First-principles data

Formula, Symmetry, Case, Functional, Remark, Result, measured
Ti3Cr2N5, C2/m, -, GGA-PBE, -, heat of formation -1.3 eV/atom, -
TiPtGe2(100), Pmn21, film thickness 5.5 Å, GGA-PBE, -, electronic density of states near the Fermi level (within about 0.2 eV) 0.643 states/eV per atom, -
MoAl5, R-3c, "neutral v_Al (next to 9 Al and 3 Mo), supercell of 48 atoms, under aluminum-rich conditions", r2SCAN meta-GGA, -, defect formation energy 1.4 eV, -
TiSnSe4, C2/m, "sheet, 1 layer", DFT-LDA, -, electronic density of states near the Fermi level (within about 0.2 eV) 0.217 states/eV per atom, -
Cd3S2Se, P3m1, "(11-20) surface, 6.4 Å film", HSE06@PBE, -, electron affinity χ 4.0 eV, -
Au, -, "(311) film, about 9 Å thick", GGA-PBE, -, work function φ 5.0 eV, -
HfGeTi2O8, P3, "N_O (next to 1 Hf and 1 Ti), dopant: N, 4.17%", PBEsol+U, -, total spin moment per cell 1.003 μ_B; largest local magnetic moment (spin contribution) 0.526 μ_B, -
AgTaS3, Cmcm, "neutral Ta vacancy, 30-atom cell", GGA-PBEsol, -, average nearest-neighbor outward relaxation at the defect site 0.106 angstrom; greatest distance moved by any host atom 0.482 angstrom, -
AgAl, R-3m, "(10-11) surface, 10.2 Å film", r2SCAN meta-GGA, doubtful, electronic density of states near the Fermi level (within about 0.2 eV) 0.267 states/eV per atom, -
ilmenite-type NaNbO3, R-3, "(10-11) surface, 8.9 Å film", GGA-PBEsol, -, calculated minimum direct energy gap 3.968 eV, "bulk NaNbO3 (Pbcm): smallest direct gap = 4.45 eV (295 K, spectroscopic ellipsometry)"
TaNb5AsP5, Cm, "neutral v_P (site 1 of 5), 36 atoms per supercell, pure elements as reference", GGA-PBEsol, doubtful, defect formation energy 4.4 eV, -
CsCNS, Pnma, -, HSE06@PBE, -, calculated minimum direct energy gap 5.515 eV, -